Calculated properties

According to LAK, Zr2GeSiS2 [P-4m2] (-1.6% biaxial strain in the (001) plane) has a calculated bandgap energy of 0.00 eV.
According to PBE0@PBE, Mg2ZnO3 [Immm] has a calculated bandgap energy of 5.50 eV.
At the LDA level, Ga2InN3 [P-3m1] shows a calculated bandgap energy of 0.25 eV.
According to LDA, Al3B3N4As2 [P3m1] (on the lattice of Al3B3N4P2) has a calculated bandgap energy of 0.00 eV.
According to AM05, HgPb2Sn [Cm] (at 6 GPa) has a calculated bandgap energy of 0.00 eV.
According to HSE06@PBE, HgAsNI2 [Amm2] has a calculated bandgap energy of 1.95 eV.
At the HSE06@PBE level, hexagonal Ge2Sb2Te5 (-1.6% biaxial strain in the (0001) plane) shows a calculated bandgap energy of 0.58 eV. Measurements on unstrained Ge2Sb2Te5 (hexagonal, P-3m1) find an optical gap of 0.5 eV.
At the PBE level, CuSbC2O6 [R-3] shows a calculated bandgap energy of 0.93 eV.
At the HSE06@PBE level, Ga5AlN6 [P31m] (+1.5% biaxial strain in the (0001) plane) shows a calculated bandgap energy of 3.12 eV.
At the GW (G0W0@PBE) level, Al3P2As [P3m1] (-0.5% uniaxial strain along [0001]) shows a calculated bandgap energy of 1.97 eV.
At the LDA level, MgSnAs2 [P3m1] shows a calculated bandgap energy of 0.00 eV.
At the r2SCANh level, InN shows a calculated bandgap energy of 0.68 eV. Experiment gives it a band gap of 0.7 eV (photoluminescence).
According to PBE, NbMoS2Se2 [P3m1] (+1.6% biaxial strain in the (0001) plane) has a calculated bandgap energy of 0.00 eV.
At the PBEsol level, brownmillerite Sr2In2O5 [Ima2] shows a calculated bandgap energy of 1.00 eV.
According to r2SCAN+rVV10, AlB7N8 [Pmm2] has a calculated bandgap energy of 2.62 eV.
According to PBE, HfN [P63/mmc] (at 15 GPa) has a calculated bandgap energy of 0.00 eV. Experimentally, HfN (Fm-3m) at ambient pressure has a band gap of 0 eV (a metal, no gap).